Computed values

Measurements on unstrained YSi2 (P6/mmm) find a volume of 17.71 Å³/atom (diffraction).
Task: estimate the r²SCAN result for ThSi2-type YSi<sub>2</sub> (+2.4% (001) biaxial strain).
Answer: volume 19.3 Å^3/atom